Simulation summary

TaAlSn2O6 [P4/mmm, tetragonal]
functional: PET-OMat-S (machine-learned potential)
volume: 12.3 Å³/atom

ordered TiSnS2.5Se1.5 [Pm, monoclinic], -2.4% uniaxial strain along [100]
functional: r²SCAN+D3(BJ)
volume: 22.3 Å³/atom

CdNaSb [Pnma, orthorhombic], +1.2% biaxial strain in the (100) plane
functional: DFT (PBEsol)
volume: 26.7 Å³/atom

MnS [R-3m]
functional: PBEsol+U
volume: 17.7 Å³/atom
lab value: MnS (F-43m): volume = 21.95 Å³/atom (diffraction)

MoW2O9 [Cmmm, orthorhombic], -2.4% uniaxial strain along [010]
functional: DFT (PBEsol)
volume: 14.8 Å³/atom

NiB [P63/mmc, hexagonal], +3% biaxial strain in the (0001) plane
functional: PET-OMat-S (machine-learned potential)
volume: 8.8 Å³/atom
lab value: unstrained NiB (Cmcm): volume = 8.02 Å³/atom (diffraction)

SnGe [P63mc], -0.8% uniaxial strain along [11-20]
functional: DFT (PBE)
volume: 29.8 Å³/atom

ordered Sn0.5Si0.5C [P-4m2, tetragonal]
functional: PBE+D3
volume: 13.0 Å³/atom

perovskite FeTiO3
functional: SevenNet-l3i5 (machine-learned potential)
remark: not the ground state
volume: 10.4 Å³/atom
lab value: FeTiO3 (R-3): volume = 10.53 Å³/atom (diffraction)

RuPbO3 [I4/mcm, tetragonal]
functional: SevenNet-0 (machine-learned potential)
volume: 12.7 Å³/atom

T2-Al2MgC2, +2.4% biaxial strain in the (0001) plane
functional: DFT (PBEsol)
volume: 11.8 Å³/atom
lab value: unstrained Al2MgC2 (P-3m1): volume = 11.49 Å³/atom (298 K, diffraction)

bcc Sn
functional: PET-OMat-S (machine-learned potential)
volume: 27.7 Å³/atom
lab value: Sn (I41/amd): volume = 27.06 Å³/atom (298 K, diffraction)

NaYGe2O6 [P4/mmm], at 16 GPa
functional: PET-OMat-S (machine-learned potential)
volume: 9.9 Å³/atom

CaGe2O5 [P-1], +1.5% uniaxial strain along [010]
functional: PET-OMAD-S+D3(BJ) (machine-learned potential)
volume: 11.2 Å³/atom
lab value: unstrained CaGe2O5 (P-1): volume = 11.35 Å³/atom (diffraction)

CsPbF3 [I4/mcm]
functional: vdW-DF-cx
volume: 22.5 Å³/atom
lab value: CsPbF3 (Pm-3m): volume = 21.77 Å³/atom (diffraction)

Al4Y3N7 [C2/m, monoclinic]
functional: DFT (PBEsol)
volume: 11.3 Å³/atom

Al5CuW2 [P4/mmm, tetragonal]
functional: PET-MAD-S 1.6 (machine-learned potential)
volume: 14.5 Å³/atom

ordered Ga0.75Al0.25N [P3m1, trigonal], -1% uniaxial strain along [0001]
functional: GFN1-xTB (tight binding)
volume: 12.7 Å³/atom

ZnSiO3 [Pbcm, orthorhombic]
functional: DFT (PBEsol)
volume: 14.0 Å³/atom
lab value: ZnSiO3 (C2/c): volume = 11.05 Å³/atom (diffraction)

Bi2V3Sc3 [Amm2, orthorhombic]
functional: PET-OMat-S (machine-learned potential)
volume: 20.4 Å³/atom

AlB7P8 [Pmm2], at 1 GPa
functional: r²SCAN+D3(BJ)
volume: 16.5 Å³/atom

NiCo3Si8 [Cmmm, orthorhombic]
functional: PET-OMAD-S (machine-learned potential)
volume: 12.6 Å³/atom

Ta5NbC6 [P-6]
functional: SevenNet-0 (machine-learned potential)
volume: 12.2 Å³/atom

SnAl [P-6m2, hexagonal]
functional: DFT (PBE)
volume: 25.4 Å³/atom